{"compound": "hcp silver", "space_group": "P63/mmc, No. 194", "system": "+3% axial strain in the [1-100] direction", "method": "CHGNet 0.3.0 (machine-learned potential)", "lowest Γ-point phonon frequency excluding acoustic modes (imaginary reported as negative) [cm^-1]": 48.08}
{"compound": "GaBP2", "space_group": "P-4m2, No. 115", "system": "(001) in-plane biaxial strain of +1%", "method": "SevenNet-l3i5 (machine-learned potential)", "energy relative to the unstrained structure [meV per atom]": 1.765, "mean in-plane stress σ∥ (positive = tensile) [GPa]": 1.886}
{"compound": "wurtzite zinc telluride", "method": "DFT-LDA", "relative energy vs. the sphalerite-type polymorph [meV per atom]": 7.03}
{"compound": "zinc-blende CdTe", "space_group": "F-43m", "system": "-3% uniaxial strain along [111]", "measured": "unstrained CdTe (F-43m): electron mass = 0.1 m_e (298 K)", "method": "revPBE+D3(BJ)", "electron band mass [m_0]": 0.07}
{"compound": "ZnGeN2 (zinc germanium nitride)", "space_group": "R-3m, No. 166", "system": "(0001) in-plane biaxial strain of -3.6%", "measured": "unstrained ZnGeN2 (beta-NaFeO2-type orthorhombic, Pna21): band gap = 3.4 eV (powder, UV-vis diffuse reflectance)", "method": "WC", "calculated electronic band gap [eV]": 1.01}
{"compound": "Si2GeC", "space_group": "P-4m2, No. 115", "method": "GFN1-xTB (tight binding)", "average DOS within approximately ±0.4 eV of the Fermi level [states/eV per atom]": 0.111}
{"compound": "TiGeSb", "space_group": "P4/nmm", "method": "DFT (PBEsol)", "electron-phonon resistivity at 300 K [uOhm cm]": 21.4}
{"compound": "NbSiAs", "space_group": "P4/nmm, No. 129", "measured": "volume = 16.04 Å³/atom (diffraction)", "method": "r2SCAN meta-GGA", "mean atomic volume [Å³/atom]": 16.2}
{"compound": "geversite (platinum diantimonide)", "method": "DFT-LDA", "average DOS within approximately ±0.4 eV of the Fermi level [states/eV per atom]": 0.179}
{"compound": "GaIn2P3", "space_group": "P3m1", "method": "DFT (PBEsol)", "remark": "without LO-TO splitting", "top zone-centre optical mode [cm^-1]": 357}
{"compound": "ZrTi2HfN4", "space_group": "P4mm", "method": "DFT (PBEsol)", "K0 [GPa]": 272}
{"compound": "MgZnTe2", "space_group": "P-4m2", "system": "-4.5% biaxial strain in the (001) plane", "method": "MACE-MPA-0+D3(BJ) (machine-learned potential)", "mean atomic volume [Å³/atom]": 29.8}